First-principles data

When HfV2C2 (R-3m, No. 166) (under uniaxial strain of -3% in the [11-20] direction) is calculated with DFT (r2SCAN), the electronic DOS in a window of about ±0.2 eV centered on the Fermi energy is 0.330 states/eV per atom, the energy relative to the unstrained structure is 13.61 meV atom⁻¹ and the uniaxial stress σ (positive in tension) is -12.79 GPa.

We ran EAM (force field) on CuAl6 (I4/mmm, No. 139) (-0.75% isotropic strain within the (001) plane) and found that its atomic volume is 14.9 Å³/atom.

We ran MACE-MPA-0 (machine-learned potential) on ZrRuOsAl (F-43m, No. 216) and found that its softest optical mode frequency at q = 0 (negative if unstable) is 156.2 1/cm.

In experiments on ZnTe (F-43m), the band gap is 2.26 eV. When zinc telluride (ZnTe) (P63/mmc, No. 194) is calculated with PBEsol+D3, the calculated band gap is 0.00 eV.

When CaGe2P2 (R-3m, No. 166) (-1.6% isotropic strain within the (0001) plane) is calculated with DFT (PBEsol), the calculated band gap is 0.00 eV.

We ran WC on RbPbRhF6 (F-43m, No. 216) and found that its hole effective mass (harmonic mean over directions) is 5.237 m_e.

We ran SevenNet-0 (machine-learned potential) on NbRu2CoAl2 (Pmma, No. 51) (remark: without LO-TO splitting) and found that its maximum zone-center phonon frequency (no LO-TO splitting) is 354 1/cm.

When AlGa3S4Br4 (Cm) is calculated with HSE06+D3, the mass density is 3.583 g cm⁻³, the ⟨d_NN⟩ is 2.273 Å, the a is 10.58 Å, the b-axis lattice constant is 7.401 Å, the c is 8.098 Å and the conventional unit cell angle β is 90.11 °.

When SrCu (P63/mmc) is calculated with DFT (PBEsol), the electronic DOS in a window of about ±0.2 eV centered on the Fermi energy is 0.571 states/eV per atom, the G_VRH is 12.74 GPa, the E_Hill is 32.92 GPa, the elastic modulus C11 is 59.65 GPa, the elastic modulus C12 is 24.78 GPa and the elastic modulus C13 is 10.82 GPa.

We ran HISS on carbon dioxide (CO2) (Pbcn, No. 60) (remark: doubtful: it includes the strain energy of another functional's geometry) and found that its energy relative to the Pa-3 phase is 11.84 meV atom⁻¹.

When Hg4SnSe5 (R-3m, No. 166) is calculated with WC (remark: doubtful), the electronic DOS in a window of about ±0.2 eV centered on the Fermi energy is 0.260 states/eV per atom.

When Ba2La2O5 (P21/c, No. 14) (-0.75% isotropic strain within the (001) plane) is calculated with GW (G0W0 from PBEsol) (remark: doubtful: the step to a band edge, which was taken from another method's bands, may not hold here), the calculated direct band gap is 5.491 eV.

We ran DFT-LDA on Cd3Zn3SeTe5 (P3m1) and found that its average electron effective mass is 0.07 m_e.

When Hf6AlGa (P-6m2, No. 187) is calculated with DFT (r2SCAN) (remark: doubtful: two programs disagree under PBEsol), the Im(ñ) at 589 nm is 2.861.

When NaTlHg2Sb2 (P-3m1) is calculated with vdW-DF2, the atomic volume is 34.5 Å³/atom.

We ran DFT (r2SCAN) on Hf3NbCN3 (Amm2) (-1% biaxial strain in the (001) plane) and found that its atomic volume is 11.4 Å³/atom.